Simulation summary

RuTa₅ in Cmmm, +3% shear deformation between [010] and [100] | HISS+SOC | electronic DOS in a window of about ±0.2 eV centered on the Fermi energy 0.602 states/eV per atom | strain energy Es 3.256 meV per atom | shearing stress 2.070 GPa
Ca₄N₂Se in Cmcm | mTASK | calculated min. direct gap 2.807 eV
IrSc₂ in I4/mcm | r2SCAN+rVV10 (remark: doubtful: it includes the strain energy of another functional's geometry) | heat of formation -0.84 eV per atom
SnMn₃ in Pm3̄m | r²SCAN (remark: not the ground state) | Debye temperature from elastic wave velocities 315.5 K
MnP-type IrSi in Pnma, +1.5% biaxial strain in the (001) plane | r²SCAN | length of lattice vector a 5.628 Å | b-axis lattice constant 3.318 Å | unit-cell parameter c 6.186 Å | theoretical density 12.67 g/cc | mean nearest-neighbor separation 2.410 Å | shortest Ir–neighbor distance in the first coordination shell 2.410 Å [expt.: IrSi (Pnma): a = 5.546 Å (powder, on the paper's own axes); unstrained IrSi (MnP type, Pnma): density 13.067 g/cm³ (X-ray density)]
RuCaC in P4/nmm | MS-B86bl (remark: doubtful: it includes the strain energy of another functional's geometry) | heat of formation 0.12 eV per atom
PdCa₄Se₆ in R3̄c | LDA (remark: doubtful: it includes the strain energy of another functional's geometry) | heat of formation -1.59 eV per atom
Ir₃PuB₂ in P6/mmm | HSE06 | electronic DOS in a window of about ±0.2 eV centered on the Fermi energy 0.238 states/eV per atom | spin polarization near the Fermi level 39.14 % | largest local spin magnetic moment μ_spin 4.989 μ_B
Au₅Mo in P2/m, +1.6% biaxial (001) strain at constant perpendicular cell length | GGA-PBEsol | mean nearest-neighbor separation 2.809 Å | shortest Mo–neighbor distance in the first coordination shell 2.808 Å | longest Mo–neighbour distance in the first coordination sphere 2.985 Å
Hf₂Sr₃S₇ in I4/mmm, cell parameters taken from Ba₃Hf₂S₇ | GGA-PBEsol | average electron effective mass 0.23 m_0
MoSbBi in C2/m | MACE-MPA-0 (machine-learned potential) (remark: doubtful: it includes the strain energy of another functional's geometry) | heat of formation 0.08 eV per atom
SnCd₂Pb₂Se₅ in P1̄, at 3 GPa | r²SCAN | average electron effective mass 0.32 m_0